Calculated properties

PBE+D3(BJ) predicts that ScB₃N₄ (space group Imm2) (fixed AlB₃N₄ cell) has a mean distance to the nearest neighbour of 1.489 Å and a mean distance from the Sc site to its 3 nearest neighbours of 1.753 Å.
PBEsol gives Pb₂SnTiO₆ (space group P4/mmm) a lattice constant a of 4.010 Å, a lattice constant c of 7.967 Å, a density of 8.774 g/cm³, a mean distance to the nearest neighbour of 2.131 Å, a shortest distance from O to its first shell of neighbours of 1.916 Å and a longest distance from O to its first shell of neighbours of 2.067 Å.
PW91 gives AlB2-type TaB₂ (remark: without LO-TO splitting) a top optical phonon of 813 cm⁻¹.
r2SCAN gives Al₂Ta (space group P6/mmm) a density of states within about 0.2 eV of the Fermi level of 0.637 states/eV per atom and a mean Fermi velocity of 4.075 10⁵ m/s.
TPSS predicts that WTaSe₃Te (space group P3m1) (-2.4% [112̄0] uniaxial strain) has a density of states within about 0.2 eV of the Fermi level of 0.690 states/eV per atom.
LDA predicts that an atomically thin sheet of GeBiInTe₄ (strained +0.5% along both in-plane axes) (remark: doubtful) has an ionization potential of 5.2 eV.
r2SCAN gives TiSiN₂O (space group Cc) ((010) biaxial strain, ε = +1.2%) a longest distance from Ti to its first shell of neighbours of 1.941 Å and a strain normal to the (010) plane of -1.304 %.
PBE gives Mn₈Fe₄B (space group Fd3̄m) a lattice constant a of 10.76 Å.
Measurements on Ir (Fm-3m) find a volume of 14.15 Å³/atom (diffraction). PBEsol predicts that Ir has a volume of 14 Å³ per atom.
PBEsol predicts that BiPd (space group P6₃/mmc) (+2.4% [11̄00] uniaxial strain) has a mean transverse strain of -0.987 %.
PBEsol predicts that Au3Cu4 (space group Imm2) (+2% biaxial strain in the (001) plane, other dimensions held) (remark: doubtful) has a mean in-plane stress, positive in tension of 6.430 GPa.
Measurements on unstrained TaGe2 (phase not stated) find a band gap of 0 eV (metallic, no gap). LDA (VWN) predicts that TaGe₂ (space group I4/mmm) (+2% [100] uniaxial strain) has a calculated band gap of 0.0 eV.
PBE gives Sn₂GeSeTe₂ (space group P3̄m1) ((101̄0) biaxial strain, ε = -0.5%) an energy relative to the unstrained cell of 0.466 meV/atom and a mean in-plane stress, positive in tension of -0.434 GPa.
PBE gives Ba₂TiSnO₆ (space group P4/mmm) a volume of 14 Å³ per atom.
PBEsol gives an atomically thin sheet of MoSSe (strained -1% along both in-plane axes) an energy relative to the unstrained cell of 3.268 meV/atom and a mean in-plane stress, positive in tension of -1.631 N/m.
PBEsol predicts that GaSc₂N₃ (space group P3m1) has a lowest optical phonon at the zone centre (negative if imaginary) of 111.7 cm⁻¹.
PBEsol predicts that InGa₅AsSb₅ (space group Pmm2) has a density of 5.584 g/cm³, a mean distance to the nearest neighbour of 2.624 Å, a lattice constant a of 4.312 Å, a lattice constant b of 4.313 Å, a lattice constant c of 18.34 Å and a mean distance from the As site to its 4 nearest neighbours of 2.532 Å.
Measurements on Ga4GeO8 (C2/m) find a volume of 10.84 Å³/atom (diffraction). SevenNet-l3i5+D3(BJ) (machine-learned potential) predicts that alpha-Ga₄GeO₈ has a volume of 11 Å³ per atom.
SevenNet-0 (machine-learned potential) gives WSiC₂ (space group P4̄m2) an elastic constant C44 of 36.30 GPa.
HSE06@PBE predicts that BaPbZr₂O₆ (space group I4̄2m) has a calculated band gap of 4.7 eV.
As measured, LiGaO2 (orthorhombic, Pna21) has a band gap of 5.6 eV. HSE06 gives LiGaO₂ (space group P4₁2₁2) a calculated smallest direct gap of 5.081 eV.
revTPSS predicts that BiVN₂F₂ (space group Cmmm) has a density of states within about 0.2 eV of the Fermi level of 0.262 states/eV per atom, a spin polarisation near the Fermi level of -3.10 % and a largest spin moment on one atom of 1.163 μB.
MACE-MPA-0 (machine-learned potential) predicts that VAsBr (space group Cmmm) (under an applied pressure of 4 GPa) has a volume of 21 Å³ per atom.
MACE-MPA-0 (machine-learned potential) gives TaNbRu₅Co (space group Immm) (-3% [100] uniaxial strain) a volume of 14 Å³ per atom.
PBE gives Sr₂HfRuO₆ (space group I4/m) a density of states within about 0.2 eV of the Fermi level of 0.266 states/eV per atom, a spin polarisation near the Fermi level of -98.62 % and a largest spin moment on one atom of 1.067 μB.
In experiments on CuInO2 (R-3m), the highest zone-centre phonon is 678 cm⁻¹ (3-layer polytype, powder, Raman). SevenNet-l3i5 (machine-learned potential) predicts that delafossite CuInO2 (space group R-3m) (remark: without LO-TO splitting) has a top optical phonon of 618 cm⁻¹.
PBEsol gives Ru₃O (space group P3̄1c) a density of states within about 0.4 eV of the Fermi level of 0.776 states/eV per atom.
In experiments on Al2CO (hexagonal, P63mc) at ambient pressure, the refractive index is 2.11 (at 589 nm, in the basal plane). PBEsol gives Al₂CO (space group P6̄m2) (under an applied pressure of 3 GPa) a lowest optical phonon at the zone centre (negative if imaginary) of 304.3 cm⁻¹, a mean electronic relative permittivity of 5.249 and a long-wavelength refractive index (mean over directions) of 2.291.
r2SCAN predicts that GeC3O8 (space group C2) has a lattice constant a of 5.920 Å, a lattice constant b of 5.906 Å, a lattice constant c of 6.081 Å, a density of 3.697 g/cm³, a mean distance to the nearest neighbour of 1.405 Å and a β of the conventional cell of 90.08 °.
Experimentally, BiTeCl (P63mc) has a band gap of 0.77 eV (an absorption edge that doping may raise slightly, at 5 K, by infrared transmission, on thin flakes). GW (G0W0 from PBE) predicts that BiTeCl (space group P6₃mc) ((0001) biaxial strain, ε_∥ = +4.5%, ε_⊥ = 0) has a calculated smallest direct gap of 1.605 eV.
LDA (VWN) gives 4H hexagonal Ag (remark: doubtful: it includes the strain energy of another functional's geometry) an energy relative to the R-3m structure of 0.60 meV/atom.
r2SCAN predicts that cubic CsPbBr3 (space group Pm-3m) (remark: doubtful: it includes the strain energy of another functional's geometry) has an energy of formation of -1.6 eV per atom.